According to SevenNet-l3i5 (machine-learned potential), the Ru-Rh-Cu-Ni compound Ru6Rh6CuNi3 [Fmm2] (remark: without LO-TO splitting) has a maximum zone-center phonon frequency (no LO-TO splitting) of 251 1/cm.
At the hybrid DFT (HSE06) level, CaPdO3 (calcium palladium oxide) [P6_3mc] shows a calculated min. direct gap of 3.627 eV and an orientationally averaged effective hole mass (harmonic average) of 1.995 m₀.
According to r2SCAN+rVV10, TiMoReSe6 (titanium molybdenum rhenium selenide) [P3m1] (remark: doubtful) has a spin polarisation near the Fermi level of 33.00 %.
According to MN15-L, cubic perovskite barium nickel trioxide (constrained to the SrNiO3 lattice) has an electronic density of states near the Fermi level (within about 0.2 eV) of 0.748 states/eV per atom and a maximum spin magnetic moment on a single atom of 0.978 μB.
According to HISS, cuprous phosphide [Pm-3m] has a volume per atom of 21.2 Å^3/atom. Experiment gives Cu3P (P63cm) a volume of 12.61 Å³/atom (diffraction).
According to LAK, La2Sn2Ge (lanthanum tin germanide) [Cmcm] has an electronic density of states near the Fermi level (within about 0.2 eV) of 0.644 states/eV per atom.
At the DFT (r2SCAN) level, Sc6SnTe4S [C2/m] shows an E_f of -1.34 eV/atom.
At the hybrid DFT (HSE06) level, the Fe-Pt-Ni compound FePt3Ni2 [P1] (P1 ordering) shows an electronic density of states near the Fermi level (within about 0.4 eV) of 0.346 states/eV per atom, a spin polarisation near the Fermi level of -28.54 % and a maximum spin magnetic moment on a single atom of 3.628 μB.
According to hybrid DFT (HSE06), rhombohedral silver bismuth diselenide has a calculated min. direct gap of 1.516 eV and a median ħω of optical transitions of 3.209 eV.
According to HSE06+D3, C6H10Cl4N4Pt [P-1] has a unit cell dimension a of 7.067 Å, a length of lattice vector b of 7.200 Å, a c-axis lattice parameter of 7.295 Å, a ρ_calc of 2.466 g/cc, a ⟨dNN⟩ of 1.275 Å and a min. Pt–1NN distance of 2.300 Å. Measurements on it find a = 7.022 Å (293 K, powder X-ray diffraction, on the paper's own axes).
At the TM level, Ti2Bi [I4/mmm] (at 6 GPa) shows an electronic density of states near the Fermi level (within about 0.2 eV) of 1.172 states/eV per atom.
According to DFT (r2SCAN), YInOSe2 [P4/nmm] has an E_f of -2.03 eV/atom.
At the PBEsol+SOC level, the Zr-Fe-Cu compound Zr4FeCu3 [P4/mmm] shows a calculated band-gap energy of 0.00 eV.
At the HSE06+D3 level, PS3F [Pc] shows a unit cell dimension a of 5.962 Å, a length of lattice vector b of 6.550 Å, a c-axis lattice parameter of 7.053 Å, a ρ_calc of 2.022 g/cc, a ⟨dNN⟩ of 1.817 Å and a conventional unit-cell parameter β of 119.4 °.
According to PET-OMAD-S (machine-learned potential), ordered NbMo0.5W0.5Se5 [P-4m2] has a C44 of 15.47 GPa, a ν (Hill average) of 0.336, a polycrystalline longitudinal sound velocity of 3.514 km/s, a S-wave velocity of the polycrystalline material of 1.748 km/s and a ΘD (elastic) of 192.4 K.
According to PET-OMat-S+D3(BJ) (machine-learned potential), Ti2PtNiSi2 (titanium platinum nickel silicide) [R3m] (uniaxially strained by -1.2% along [11-20]) has a strain energy of 1.570 meV atom⁻¹ and a uniaxial tensile stress (negative in compression) of -2.654 GPa.
According to DFT (r2SCAN), the Co-Pt-Ni compound CoPt2Ni [P4/mmm] has a calculated band-gap energy of 0.00 eV.
At the SevenNet-l3i5 (machine-learned potential) level, the La-Au-Cu-Ga compound LaAuCuGa2 [P4/nmm] (+0.5% (001) biaxial strain) shows a strain energy of 0.222 meV atom⁻¹ and a mean in-plane stress (negative in compression) of 0.349 GPa.
According to PET-OMAD-S (machine-learned potential), Na3VTe4 (sodium vanadium telluride) [I-43m] has a volume per atom of 29.2 Å^3/atom.
At the SevenNet-l3i5 (machine-learned potential) level, the V-Cr-Mo-Mn compound VCrMoMn [P4_2/mmc] (remark: without LO-TO splitting) shows a maximum zone-center phonon frequency (no LO-TO splitting) of 304 1/cm.
At the DFT (PBEsol) level, Nd2O3 [P-3m1] shows a maximum spin magnetic moment on a single atom of 2.828 μB. As measured, it has an ordered moment of 1.87 μB (trigonal A-type, ceramic, for Nd, 0.28 K, neutron powder diffraction).
According to rev-vdW-DF2, NbMo2Se4Te2 [P-6m2] (+1.6% uniaxial strain along [11-20], other dimensions held) has a net magnetization of 0.05 μ_B/atom.
According to EV93, C10H10Br2N2 [P-1] (external pressure of 3 GPa) has an electron effective mass of 2.13 m₀.
According to CHGNet 0.3.0 (machine-learned potential), ordered Mg0.25Hg0.5Zn0.25Te [P-4m2] (uniaxially strained by +0.5% along [001]) has a volume per atom of 34.2 Å^3/atom.